Calculated properties

LDA gives the HgZnSeTe(100) surface in Pmn21 (8.5 Å slab) a computed E_gap of 1.20 eV. GGA-PBEsol predicts that ScCuSSe in C2/m has a computed E_gap of 0.59 eV. HSE predicts that the ZrTe2(100) surface in C2/m (9.5 Å slab) has a computed E_gap of 0.00 eV. HSE gives the (101) surface of Mg4FeRh5 in P4/mmm (6.0 Å film) a computed E_gap of 0.00 eV. r²SCAN gives Rb2PuO2Br4 in C2/m a computed E_gap of 0.46 eV. HSE predicts that the VRu3Ge2(101) surface in P4/mmm (8.5 Å slab) has a computed E_gap of 0.00 eV. When bulk Bi0.5Y0.5VO4 (alloy, I41/amd) is measured, the band gap is 2.7 eV (diffuse reflectance onset). HSE12+SOC predicts that the (100) surface of YBiV2O8 in I-4m2 (3.6 Å film) has a computed E_gap of 4.62 eV. HSE12s gives the (11-20) surface of LaZnSi in P63/mmc (8.3 Å film) a computed E_gap of 0.00 eV. HSE predicts that the (010) surface of VMo3 in Immm (6.5 Å film) has a computed E_gap of 0.00 eV. GGA-PBEsol predicts that the BaCaPb(100) surface in Pnma (8.8 Å slab) (remark: doubtful: the cells may differ in a second way, such as a distortion that only some of them made, so their differences needn't come from the stated change) has a computed E_gap of 0.00 eV. HSE gives a (001) film of BaRhIn2 (about 8 Å thick) a computed E_gap of 0.00 eV. GGA-PBEsol gives the Sc3GaAlN5(010) surface in Imm2 (6.6 Å slab) a computed E_gap of 0.82 eV. HISS predicts that Ni3Sn2 in R-3m has a computed E_gap of 0.00 eV. r²SCAN gives the TiIrO4(100) surface in Pmn21 (9.2 Å slab) a computed E_gap of 0.00 eV. MS-PBEl gives Nb2PtAl3 in P63/mmc a computed E_gap of 0.00 eV. GW (G0W0@PBEsol) predicts that Al2SnI2Br4 in P1 has a computed E_gap of 3.72 eV.